Crystal	Symmetry	System	Method	Volume [Å³/atom]	experimental value
triclinic RbAlCl6	P1	-	vdW-DF3-opt1	30.1	-
orthorhombic ordered Cd0.25Zn0.75O	Pmm2	-	r2SCAN	12.8	-
orthorhombic Li2PdF3Cl	Amm2	-	HISS	14.2	-
L12 VIr3	-	pressure: 3 GPa	HSE06	13.5	VIr3 (Pm-3m) at ambient pressure: volume 13.83 Å³/atom (diffraction)
monoclinic Si6CSn2Ge3	C2	+1.6% biaxial strain parallel to (001)	PBEsol	20.9	-
monoclinic CaAs2	P21/m	-	PBEsol	22.1	-
tetragonal CaPdAlSi2	I-4m2	-	HSE12s	17.6	-
CuAl4InO8	R3m	-	HSEsol	9.8	-
MgTe	R3m	-0.5% biaxial strain in the (0001) plane	PBEsol	33.2	unstrained MgTe (P63mc): volume 33.00 Å³/atom (diffraction)
Na3AgBr3I	Pm-3m	-	r2SCAN	27.4	-
orthorhombic In2AlAs3	Imm2	-	PBEsol	26.2	-
trigonal In2GaP2Sb	P3m1	-	r2SCAN	26.9	-
Pt6SiGe3	C2/m	+1.6% uniaxial strain along [100]	r2SCAN+SOC	15.9	-
hexagonal close-packed Ni	-	-	optB86b-vdW	10.6	Ni (Fm-3m): volume 10.94 Å³/atom (293 K, diffraction)
SnPbGe10	Cm	-	PBEsol	25.2	-
AlGaS3	Cc	-	BEEF-vdW	22.7	-
MgHfSe3	R-3	-	LDA	23.0	-
tetragonal MoNb2Si2	P4/mbm	-	r2SCAN	15.3	-
monoclinic Pb2ZnS3	C2/m	-	PBEsol	22.7	-
NbB	P21/m	-	r2SCAN+SOC	11.4	NbB (Cmcm): volume 11.39 Å³/atom (diffraction)
cubic Mg6Ga2N	Fm-3m	-	r2SCAN	17.5	-
tetragonal Ba2HfSe4	I4/mmm	+1.5% biaxial strain parallel to (001)	PBEsol	31.0	-
tetragonal CuAl7	P4/mmm	-	PET-OMat-S (machine-learned potential)	15.7	-
chalcopyrite AgInS2	I-42d	-4.5% biaxial strain parallel to (001)	LDA	22.7	unstrained AgInS2 (I-42d): volume 24.16 Å³/atom (diffraction)
rock-salt ZrC	Fm-3m	+1.5% biaxial strain in the (110) plane	HSE06	13.2	unstrained ZrC (Fm-3m): volume 12.98 Å³/atom (298 K, diffraction)
rhombohedral Pb4CdS5	R-3m	-	PET-OMAD-S (machine-learned potential)	24.4	-
monoclinic AgBiO3	C2/m	-	PBEsol	15.1	AgBiO3 (R-3): volume 14.81 Å³/atom (diffraction)
tetragonal CaAuCuGe2	I-4m2	-	LDA	18.1	-
tetragonal SiSe2	I-42d	-	MS2	26.5	SiSe2 (Ibam): volume 28.25 Å³/atom (diffraction)
rhombohedral LaAlO3	R-3c	-	r2SCAN+D3(BJ)-ATM	10.8	volume 11.05 Å³/atom (diffraction)
hexagonal SrSi2	P63/mmc	-	r2SCAN+SOC	23.3	SrSi2 (P4332): volume 23.04 Å³/atom (diffraction)
alpha-AuO2F6	-	pressure: 4 GPa	CHGNet 0.3.0+D3(BJ) (machine-learned potential)	12.2	AuO2F6 (P-1) at ambient pressure: volume 13.06 Å³/atom (diffraction)